First-principles data

According to PET-OMat-S (machine-learned potential), Si5GeP8 [Pm] has a mean atomic volume of 21.3 Å3/atom.

At the DFT-PBE level, TaW2Mo [P2/m] (-1% uniaxial strain along [010]) shows a mean atomic volume of 16.3 Å3/atom.

According to WC, hexagonal zinc telluride [P63mc] (at 4 GPa) has a mean atomic volume of 26.3 Å3/atom. Experiment gives ZnTe (P63mc) at ambient pressure a volume of 27.59 Å³/atom (diffraction).

At the DFT-PBE level, Sr3CrN3 [P63/m] shows a mean atomic volume of 19.9 Å3/atom.

According to PET-OMat-S (machine-learned potential), Cd2BiAsS6 [P-31m] has a mean atomic volume of 26.0 Å3/atom.

According to optB86b-vdW, TiTaNb2N4 [P4/mmm] (at 3 GPa) has a mean atomic volume of 10.5 Å3/atom.

At the Stillinger-Weber (force field) level, HgCdS2 [P3m1] shows a mean atomic volume of 25.0 Å3/atom.

At the EAM (force field) level, Co3NiFe4 [Im-3m] (-4.5% uniaxial strain along [001]) shows a mean atomic volume of 11.3 Å3/atom.